Calculated properties

crystal  space group  system  theory  remark  calculated bandgap energy [eV]  experiment
Mg2Zn3S2SeTe2  Cm  -  PBEsol+D3(BJ)  -  1.39  -
CO3Sr  R3m  -1.5% [0001] uniaxial strain  HSE  -  6.32  -
ordered Ba0.5Sr0.5  P63/mmc  -  HISS+SOC  -  0.00  -
cesium tungsten bromide (CsWBr6)  R-3m  +4.5% (0001) biaxial strain, out-of-plane dimension fixed  r²SCAN  -  0.00  -
gallium titanium oxide (GaTiO)  P4/nmm  -  PBEsol+SOC  -  0.00  -
gold bismuth selenide (Au3BiSe4)  I-42m  -  GGA-PBEsol  -  0.00  -
AsIn2N  P-4m2  -  LDA  -  0.00  -
AlHO3Sr2  I4mm  3 GPa  HSE12s  -  5.53  -
lutetium oxide (LuO3)  Cmcm  biaxially strained by -2% in the (001) plane  HSE  -  0.00  -
Ag2S3SeSiSr  P1  -  HSE  -  1.53  -
hexagonal TeZn  P63mc  +0.75% [11-20] uniaxial strain  r²SCAN  -  1.80  TeZn (P63mc): band gap = 2.3 eV (nanostructure, micro-photoluminescence of single nanowires at room temperature)
Hf-Co-Zn compound HfCo3Zn2  P4/mmm  -  HSEsol  doubtful: the cell isn't fully relaxed  0.00  -
AgGa2NaS2Te2  C2  -  DD-RSH-CAM  -  2.58  -
AlB2N3  I-4m2  -  GGA-PBEsol  -  3.03  -
calcium tin fluoride (Ca3SnF2)  Cmcm  -  PBE0  -  2.09  -
Hf2CuH2  I4/mmm  on the lattice of Hf2PdH2  HSE  -  0.00  -
beryllium zinc telluride (BeZn2Te3)  P3m1  1 GPa  TM  doubtful: the cell isn't fully relaxed  1.88  -
cesium iron fluoride (Cs2FeF5)  P4/mmm  -  r²SCAN+rVV10  -  2.42  -
magnesium yttrium oxide (MgY3O)  Pmmm  -  GGA-PBEsol  -  0.00  -
Pt2S3Se3Ta  P3m1  -2.4% [1-100] uniaxial strain  HSE06+D3(BJ)  -  0.00  -
ordered In0.5Ga0.5S0.5Te0.25Se0.25  Pm  -  PBEsol+D3(BJ)  -  0.99  -
strontium tin oxide (SrSnO3)  Cmcm  -  r²SCAN  -  3.09  SrSnO3 (Pnma): band gap = 3.93 eV
hafnium gallium nitride (Hf3GaN2)  Immm  -  LDA  -  0.00  -
ordered Mg0.5Zn0.5Te  Pmc21  -  GW (G0W0@r²SCAN)  -  2.98  -
AgO5SSc  C2/c  -  r²SCAN  -  3.16  -
CTe2  R-3c  -  HSE06+D3(BJ)  -  1.13  -
Ta-Cr compound Ta2Cr  P4/nmm  -  r²SCAN  -  0.00  -
rubidium magnesium silver telluride (RbMgAgTe2)  I-4m2  -  r²SCAN  -  2.03  -
lutetium sulfide (Lu2S3)  Fddd  with the lattice vectors of Y2S3  HISS  -  3.26  unstrained Lu2S3 (R-3c): band gap = 3.44 eV (295 K, optical absorption edge)
CrB-type SiY  -  -  OFR2  -  0.00  band gap = 0 eV (metallic, no gap)
Ti-Ag-Ga compound Ti2AgGa  Fm-3m  with the lattice vectors of Sc2AgGa  GGA-PBEsol  -  0.00  -
CN3TaZr3  Amm2  -  HSE  -  0.00  -